Simulation summary

tetragonal ordered Hf0.5Ti0.5O2 in P-4m2, no. 115, P = 12 GPa | DFT-LDA (remark: doubtful) | mean electron mass: 0.89 m_e
rhombohedral PbHgSe2 in R-3m, no. 166 | r²SCAN | energy of formation: -0.4 eV/atom
orthorhombic ordered TaSi0.5Ge0.5 in Pmmm, no. 47 | PET-OMat-S (machine-learned potential) | lowest optical phonon at the zone centre (negative if imaginary): -98.33 cm⁻¹
orthorhombic Co7Ni in Pmm2, no. 25, biaxially strained by -0.75% in the (001) plane | MEAM (force field) | energy relative to the unstrained cell: 1.368 meV/atom | mean in-plane stress, positive in tension: -2.683 GPa
hcp Ag in P63/mmc | GFN1-xTB (tight binding) | lowest optical phonon at the zone centre (negative if imaginary): 64.17 cm⁻¹
orthorhombic Ru2Rh3CoAl6 in Pmmm, no. 47 | MACE-MPA-0 (machine-learned potential) (remark: without LO-TO splitting) | top optical phonon: 357 cm-1
Sb2Te2Se, 2D slab, isotropic in-plane strain of +1% | HSE06@PBE | ionization energy: 5.2 eV
hexagonal MoP (molybdenum monophosphide) in P-6m2, no. 187 | GGA-PBEsol | lowest optical phonon at the zone centre (negative if imaginary): 410.0 cm⁻¹
zirconium nickel stannide half-Heusler | PET-OMat-S+D3(BJ) (machine-learned potential) (remark: without LO-TO splitting) | top optical phonon: 234 cm-1
Sn4Se3S5 in Cm | PBEsol+D3(BJ)-ATM | volume: 22 Å³/atom
orthorhombic HfGe3O8 in Cmmm, no. 65 | GGA-PBE | density: 6.899 g/cm³ | mean distance to the nearest neighbour: 1.935 Å | lattice constant a: 6.419 Å | lattice constant b: 6.540 Å | lattice constant c: 6.013 Å | mean distance from the Ge site to its 6 nearest neighbours: 1.938 Å
rhombohedral Co3PtGeSi3 in R3, no. 146, biaxially strained by -0.75% in the (11-20) plane | PET-OMat-S (machine-learned potential) | volume: 12 Å³/atom
SnPt2S6 in P-3m1 | r²SCAN+rVV10 (remark: without LO-TO splitting) | top optical phonon: 368 cm-1
monoclinic TlAu3S2 in C2/m, no. 12 | PET-OMAD-S (machine-learned potential) (remark: without LO-TO splitting) | top optical phonon: 375 cm-1
tetragonal CsPbCl2Br in P4/mmm, no. 123, -3% uniaxial deformation along [100], cell otherwise fixed | DFT-LDA | calculated smallest direct gap: 1.250 eV; vs measured: unstrained CsPbCl2Br (alloy, Pnma): band gap = 2.88 eV
tetragonal AlPO4 (aluminium orthophosphate) in I-4, no. 82, biaxially strained by +1% in the (001) plane | r²SCAN | volume: 16 Å³/atom; vs measured: unstrained AlPO4 (I-4): volume = 12.94 Å³/atom (diffraction)
monoclinic Li8SrCaB4O12 in P2/m, no. 10, +3% shear, axes [001] and [010] | GGA-PBE | mean electron mass: 0.60 m_e
KSrCO3F in P-6m2, +2% biaxial strain in the (11-20) plane | PBE0@PBE | calculated band gap: 6.5 eV; vs measured: unstrained KSrCO3F (P-6m2): optical gap = 6.36 eV (single crystal, UV transmission cut-off wavelength)
rock-salt lithium chloride in Fm-3m, no. 225 | DFT-LDA | mean electronic relative permittivity: 3.101 | long-wavelength refractive index (mean over directions): 1.761 | birefringence (extraordinary less ordinary index): 0.000; vs measured: electronic permittivity = 2.75, refractive index = 1.662 (NaCl type, at 589 nm, 291 K)
Ta2Si in I4/mcm | GGA-PBEsol | density of states within about 0.2 eV of the Fermi level: 0.557 states/eV per atom | Drude plasma energy (mean over directions): 3.372 eV | Drude plasma energy (in the basal plane): 3.088 eV | Drude plasma energy (along c): 3.879 eV | resistivity times mean free path, ρλ (mean over directions): 18.28 10⁻¹⁶ Ω m² | resistivity times mean free path, ρλ (in the basal plane): 19.79 10⁻¹⁶ Ω m²
orthorhombic NaLiCr2F8 in Immm, no. 71, under biaxial strain of +2.4% in the (100) plane, other dimensions fixed | GGA-PBEsol | mean distance to the nearest neighbour: 1.944 Å | shortest distance from Cr to its first shell of neighbours: 1.881 Å | longest distance from Cr to its first shell of neighbours: 1.959 Å
monoclinic Zr6CN5 in C2/m, no. 12, biaxially strained by +0.5% in the (010) plane | GGA-PBE | longest distance from C to its first shell of neighbours: 2.304 Å | strain normal to the (010) plane: -0.193 %
orthorhombic ZnGaAlO4 in Imma, no. 74, under biaxial strain of +2.4% in the (001) plane, other dimensions fixed | PBE+D3(BJ) (remark: doubtful) | hole mass (harmonic mean over directions): 1.632 m_e
rhombohedral Mg2TiSiO6 in R3, no. 146, +2% uniaxial strain parallel to [0001] | rigid-ion Morse (force field) | energy relative to the unstrained cell: 3.246 meV/atom | uniaxial stress, positive in tension: 5.266 GPa